First-principles data

GGA-PBE run on Co14Sr5C10 (#69) finished: atomic volume = 11.0 Å³/atom
TPSS run on Al2PtTi (#123) finished: atomic volume = 15.2 Å³/atom
GGA-PBEsol run on GaCd2LiSe4 (#82) finished: atomic volume = 25.4 Å³/atom
GGA-PBEsol run on BiPbSe2F (#129) finished: atomic volume = 24.4 Å³/atom
PET-OMat-S+D3(BJ) (machine-learned potential) run on ordered Bi2Se1.5Te1.5 (#160), [11-20] axis strained uniaxially by +2.4% finished: atomic volume = 31.0 Å³/atom
optB88-vdW run on CFN (#107), pressure: 4 GPa finished: atomic volume = 12.9 Å³/atom
GGA-PBEsol run on ordered Mg0.6Hg0.4Se (#160) finished: atomic volume = 27.3 Å³/atom
LDA run on LiYO2 (#194) finished: atomic volume = 14.4 Å³/atom; vs experiment: LiYO2 (P21/c): volume = 12.87 Å³/atom (diffraction)